First-principles data

BiZn2SbO6 (R-3, No. 148) by r²SCAN -> volume 13.1 Å³ per atom
CaSr2S3 (P-3m1, No. 164) by r²SCAN -> volume 26.1 Å³ per atom
RhSrSi3 (I4mm, No. 107) by r²SCAN -> volume 18.1 Å³ per atom
NiTiZr2 (P4mm, No. 99) by PBEsol -> volume 17.5 Å³ per atom
ZrNb2 (Cmcm) by PBEsol -> volume 18.9 Å³ per atom
AlTaTiC (P-6m2, No. 187) by r²SCAN -> volume 14.0 Å³ per atom
Hg2SSe (I-42d) by N12 -> volume 27.6 Å³ per atom
rock-salt titanium carbide, +2% uniaxial strain parallel to [111] by HISS -> volume 10.0 Å³ per atom [measured: unstrained TiC (Fm-3m): volume 10.13 Å³/atom (diffraction)]
Ru2Sc3Zn (P4/mmm, No. 123) by WC -> volume 16.6 Å³ per atom
SrB2ZrS3O3 (P1, No. 1) by r²SCAN -> volume 16.7 Å³ per atom
WNbS3Te (P3m1, No. 156) by rVV10 -> volume 21.0 Å³ per atom
VAu3Te4 (P-43m, No. 215) by LAK -> volume 32.3 Å³ per atom
Hg3CdMgS5 (R3m, No. 160), under biaxial strain of -3% in the (10-10) plane by PET-MAD-S 1.6 (machine-learned potential) -> volume 24.6 Å³ per atom
NbTaAsP (Pmm2, No. 25) by HSE12s -> volume 16.4 Å³ per atom
AlGa3PAs3 (R3m, No. 160) by GFN1-xTB (tight binding) -> volume 23.0 Å³ per atom
CuScSe2 (P-3m1, No. 164) by r²SCAN -> volume 19.3 Å³ per atom